- CoNi3Al2 (space group P-3m1): r2SCAN meta-GGA enthalpy of formation -0.43 eV/atom
- CaGeB3 (space group C2/m): DFT (PBE) shear elastic modulus 64 GPa, Young's modulus 160 GPa
- Co2FeSi (space group Fm-3m): DFT (PBE) enthalpy of formation -0.35 eV/atom; vs measured: formation enthalpy -154 kJ/mol (powder, 298 K, high-temperature direct synthesis calorimetry)
- Fe2SiO4F (space group C2/c, no. 15): PBE+U atomic volume 12.2 Å^3/atom
- BaMnSb2 (space group Imm2): r2SCAN+rVV10 largest local moment 4.18 Bohr magnetons, volume magnetization μ_0M 0.00 T, magnetic energy difference ΔE = E_other − E_FM (lowest-energy other order) -316 meV per magnetic atom; vs measured: BaMnSb2 (I4/mmm): ordered moment 3.95 μB (for Mn, at 4 K, by neutron diffraction, on a single crystal)
- Mg-Pt-Ga compound MgPtGa2 (space group Cmcm, no. 63): r2SCAN meta-GGA total magnetic moment per atom 0.00 Bohr magnetons per atom
- CsYbCl3 (space group Pm-3m): r2SCAN+rVV10 atomic volume 30.8 Å^3/atom
- CmWO3N (space group P-1): r2SCAN+rVV10 largest local moment 6.43 Bohr magnetons, volume magnetization μ_0M 0.00 T, magnetic energy difference ΔE = E_other − E_FM (lowest-energy other order) -9 meV per magnetic atom
- Cr3TiV2O12 (chromium titanium vanadium oxide) (space group P1, no. 1): r2SCAN+U calculated E_gap 0.15 eV
- BeCr12GeO21 (space group R3, no. 146): HSE06 hybrid DFT atomic volume 9.5 Å^3/atom
- Sr2PCl (space group C2/m, no. 12): HSE06 hybrid DFT calculated E_gap 2.09 eV
- Mn(SeH)2 (space group Fdd2, no. 43): HSE06 hybrid DFT calculated E_g^dir 3.80 eV
- Nd2Co2SiC (space group Immm): DFT (PBE) compression modulus 113 GPa
- LiAl11P10Te2 (space group P1, no. 1): r2SCAN meta-GGA atomic volume 21.7 Å^3/atom
- HfTaGe (hafnium tantalum germanide) (space group P4/nmm, no. 129): DFT (PBE) total magnetic moment per atom 0.00 Bohr magnetons per atom
- Tl2Bi2MnSe5 (space group R-3m): r2SCAN+rVV10 mass density 7.62 g/cm^3, formation energy with respect to competing phases 78 meV per atom, atomisation energy per atom 3.19 eV/atom, electronic density of states at the Fermi level N(E_F) 0.01 per eV per atom